First-principles data

1. CdTe2Zn (space group P3m1), neutral antisite Cd on the Zn sublattice, 36 atoms per supercell: HSE06@PBE calculated widest gap near the Fermi level 1.571 eV, calculated gap between filled and empty levels 1.571 eV
2. Ba2ClP (space group R-3m), neutral antisite P on the Cl sublattice, 28 atoms per supercell: DFT (LDA) calculated widest gap near the Fermi level 0.662 eV, calculated gap between filled and empty levels 0.000 eV
3. CdHgZnS3 (space group P3m1): PBE+D3(BJ) calculated widest gap near the Fermi level 0.438 eV, calculated gap between filled and empty levels 0.438 eV
4. C5Si4Sn (space group P3m1), In incorporated on the Sn sublattice, substitution level 1/4: DFT-PBEsol calculated widest gap near the Fermi level 0.754 eV, calculated gap between filled and empty levels 0.000 eV
5. MoSSe7W3 (space group P3m1), neutral antisite S on the Se sublattice (site 7 of 7), 36 atoms per supercell: GFN1-xTB (tight binding) calculated widest gap near the Fermi level 1.217 eV, calculated gap between filled and empty levels 1.217 eV
6. CPbSiTe, ultrathin sheet: DFT-PBE calculated widest gap near the Fermi level 0.552 eV, calculated gap between filled and empty levels 0.552 eV
7. Al3As2P (space group P3m1), neutral antisite As on the P sublattice, 24 atoms per supercell: AM05 calculated widest gap near the Fermi level 1.289 eV, calculated gap between filled and empty levels 1.289 eV
8. SnS2 (space group I41/amd), Se substituting for S, 1 in 16: HSE06@PBE calculated widest gap near the Fermi level 1.847 eV, calculated gap between filled and empty levels 1.847 eV [expt.: undoped SnS2 (2H, P-3m1): band gap 2.2 eV (indirect)]
9. SSeW (space group P3m1), P incorporated on the S sublattice (site 2 of 4), substitution level 1/12: r2SCAN+D3(BJ) (remark: doubtful) calculated widest gap near the Fermi level 0.515 eV [expt.: SSeW (P3m1): optical gap 1.84 eV (film, 1 layer, photoluminescence band centre)]
10. LaRbS2 (space group R-3m): HSE06@PBE calculated widest gap near the Fermi level 3.990 eV, calculated gap between filled and empty levels 3.990 eV [expt.: LaRbS2 (R-3m): band gap 3.84 eV (doped, band edge in photoluminescence excitation)]
11. Cd3Mg2Te5 (space group P1), Se incorporated on the Te sublattice (site 5 of 5), substitution level 1/15: HSE06@PBE calculated widest gap near the Fermi level 1.650 eV, calculated gap between filled and empty levels 1.650 eV [expt.: Cd0.6Mg0.4Te (alloy, F-43m): band gap 2.35 eV (film, 5 K)]
12. GeSi2O6 (space group C2), N substituting for O (site 2 of 3), 4.17% N: HSE06@PBE (remark: doubtful) calculated widest gap near the Fermi level 3.106 eV
13. BO3PSr3 (space group P63/mmc), S incorporated on the P sublattice, 12.5% S substitution: HSEsol calculated widest gap near the Fermi level 2.319 eV, calculated gap between filled and empty levels 0.000 eV, net spin moment of the cell 1 μB, largest spin moment on one atom 0.011 μB
14. B6P (space group R-3m), neutral P-site vacancy, 28 atoms per supercell: DFT (LDA) (remark: doubtful: the moment doesn't fit the electron count, so bands are partly filled on this k-mesh) calculated widest gap near the Fermi level 0.622 eV, calculated gap between filled and empty levels 0.000 eV [expt.: undoped B6P (rhombohedral, R-3m): band gap 3.4 eV (298 K, indirect)]
15. MgO4Zn3 (space group Cm), neutral Zn-site vacancy (site 3 of 3), biaxial ε∥ = -2.4% on (11-20), 32 atoms/cell: DFT (LDA) (remark: doubtful: the moment doesn't fit the electron count, so bands are partly filled on this k-mesh) calculated widest gap near the Fermi level 1.499 eV, calculated gap between filled and empty levels 0.000 eV [expt.: MgO4Zn3 (alloy, P63mc): band gap 3.83 eV (film, optical absorption)]
16. matlockite (PbFCl) (space group P4/nmm), S substituting for Cl, 1 in 8: DFT-r2SCAN calculated widest gap near the Fermi level 2.301 eV, calculated gap between filled and empty levels 0.985 eV [expt.: undoped PbFCl (P4/nmm): band gap 5.2 eV (single crystal, reflection spectroscopy)]
17. Al2PAs (space group R3m), Sn substituting for As, under +1.2% of biaxial strain in the (0001) plane ({111} on the underlying cubic axes), 1 in 7: DFT-PBEsol calculated widest gap near the Fermi level 0.869 eV, calculated gap between filled and empty levels 0.000 eV
18. rock-salt SeSn: DFT-HSE06 (remark: doubtful: the k-points may have missed a band edge, or a crossing of bands) calculated widest gap near the Fermi level 0.262 eV, calculated gap between filled and empty levels 0.262 eV [expt.: SeSn (Pnma): band gap 0.9 eV (indirect)]
19. alpha′-Ga2S3 (space group Cc): PW91 calculated widest gap near the Fermi level 1.610 eV, calculated gap between filled and empty levels 1.610 eV [expt.: band gap 2.8 eV]
20. LuScSi2O7 (space group C2), neutral O vacancy (site 2 of 4), 33-atom cell: DFT-HSE06 calculated widest gap near the Fermi level 4.319 eV, calculated gap between filled and empty levels 4.319 eV
21. Cd2SSe (space group P3m1): GLLB-SC calculated widest gap near the Fermi level 1.772 eV, calculated gap between filled and empty levels 1.772 eV
22. GaLiS2 (space group R3m), Pb incorporated on the Li sublattice, substitution level 1/7: PBE+D3 calculated widest gap near the Fermi level 0.395 eV, calculated gap between filled and empty levels 0.000 eV [expt.: undoped GaLiS2 (orthorhombic Pna21): band gap 4.15 eV (single crystal, optical absorption)]
23. AlInN3Sc (space group P3m1): DFT-PBE calculated widest gap near the Fermi level 1.661 eV, calculated gap between filled and empty levels 1.661 eV
24. GaS (space group R-3m), at a (0001) biaxial strain of +2.4%: PBE+D3(BJ) calculated widest gap near the Fermi level 0.824 eV, calculated gap between filled and empty levels 0.824 eV [expt.: GaS (3-layer polytype, R-3m): band gap 2.55 eV (film, room-temperature photoluminescence)]
25. CGa2S (space group R3m), neutral Ga-site vacancy (4-fold site), 28 atoms per supercell: PBE+D3(BJ) (remark: doubtful: the moment doesn't fit the electron count, so bands are partly filled on this k-mesh) calculated widest gap near the Fermi level 0.862 eV, calculated gap between filled and empty levels 0.000 eV
26. Si2GeSn (space group Pmm2), neutral Sn-on-Si antisite (next to 2 Si and 2 Sn), under +2% of biaxial strain in the (001) plane ({001} on the underlying tetragonal axes), 32-atom cell: PBE0 calculated widest gap near the Fermi level 1.232 eV, calculated gap between filled and empty levels 1.232 eV
27. AsO8PSc2 (space group I-4m2): DFT-PBEsol calculated widest gap near the Fermi level 4.032 eV, calculated gap between filled and empty levels 4.032 eV
28. spinel Ge3N4, neutral Li interstitial, 28 atoms per supercell: rSCAN calculated widest gap near the Fermi level 2.342 eV, calculated gap between filled and empty levels 0.000 eV
29. ClLi (space group Immm), neutral native Li interstitial, biaxial ε∥ = +1.6% on (110), 32 atoms/cell: HSE06@PBE calculated widest gap near the Fermi level 5.873 eV, calculated gap between filled and empty levels 1.460 eV, net spin moment of the cell 1 μB, largest spin moment on one atom 0.045 μB [expt.: undoped ClLi (phase not stated): band gap 9.4 eV (minimum gap)]
30. MgO3Si (space group C2/m): DFT-PBE calculated widest gap near the Fermi level 4.364 eV, calculated gap between filled and empty levels 4.364 eV [expt.: MgO3Si (enstatite, Pbca): band gap 8.8 eV (300 K, normal-incidence specular reflectance)]
31. CdMgS2 (space group P3m1): DFT-PBE calculated widest gap near the Fermi level 1.916 eV, calculated gap between filled and empty levels 1.916 eV
32. Al2O4Zn spinel (space group Fd-3m): DFT-PBE calculated widest gap near the Fermi level 4.062 eV, calculated gap between filled and empty levels 4.062 eV